{"compound": "UCuO4", "space_group": "P2_1/c", "system": "(001) surface plane, film thickness 11.4 Å", "method": "MACE-MPA-0 (machine-learned potential)", "E_surf [J m-2]": 0.66}
{"compound": "MgScS2", "space_group": "R-3m", "method": "r2SCAN", "cell volume per atom [Å³/atom]": 17.7}
{"compound": "CsLi2BiBr6", "space_group": "R-3", "system": "Ti_Bi center, 1 of 4 replaced", "method": "HSE06", "energy of substitution [eV]": -2.70}
{"compound": "MgFeIr2", "space_group": "Fm-3m", "system": "(110) surface plane, film thickness 4.3 Å", "method": "MVS", "density of states within about 0.2 eV of the Fermi energy [states/eV per atom]": 0.764, "spin polarization near the Fermi level [%]": -15.81, "maximum local spin moment [μ_B]": 3.180}
{"compound": "Se2S", "space_group": "P2_1", "system": "neutral V_S center, supercell of 48 atoms", "method": "rVV10", "computed largest energy gap near the Fermi level [eV]": 0.705, "computed energy gap between occupied and unoccupied states [eV]": 0.705}
{"compound": "rhombohedral antimony", "space_group": "R-3m", "method": "AM05", "remark": "doubtful: the k-mesh, or the interpolation on it, may be too coarse", "density of states within about 0.4 eV of the Fermi energy [states/eV per atom]": 0.160}
{"compound": "TiSn2S2Se4", "space_group": "P-3m1", "system": "I_Se center (next to 3 Ti), 1 of 16 replaced", "method": "HSE06+D3(BJ)", "remark": "doubtful: it includes the strain energy of another functional's geometry", "energy of substitution [eV]": 0.03}
{"compound": "MgAu5Bi", "space_group": "P4/mmm", "system": "Ag substituting for Au (12-fold site), 1 in 20", "method": "OFR2", "density of states within about 0.4 eV of the Fermi energy [states/eV per atom]": 0.356}
{"compound": "HfTe3 (hafnium tritelluride)", "space_group": "P2_1/m", "system": "Ta_Hf center, 1 of 8 replaced", "method": "optB88-vdW", "density of states within about 0.4 eV of the Fermi energy [states/eV per atom]": 0.285}
{"compound": "ZnSe (zinc selenide)", "space_group": "Pmmn", "method": "r2SCAN", "computed E_gap [eV]": 1.85, "experimental value": "ZnSe (F-43m): band gap = 2.58 eV (298 K, direct)"}
{"compound": "Heusler NbRu2Al", "system": "Cd_Al center, 1 of 8 replaced", "method": "HSE06", "density of states within about 0.4 eV of the Fermi energy [states/eV per atom]": 0.167}
{"compound": "Ca2FeReO6", "space_group": "P2_1/c", "method": "LDA", "remark": "doubtful", "density of states within about 0.4 eV of the Fermi energy [states/eV per atom]": 0.430, "spin polarization near the Fermi level [%]": -62.11, "maximum local spin moment [μ_B]": 3.491, "experimental value": "ordered moment = 4.2 μB (monoclinic double perovskite, low-temperature phase 2, for Fe, 2 K, neutron powder diffraction)"}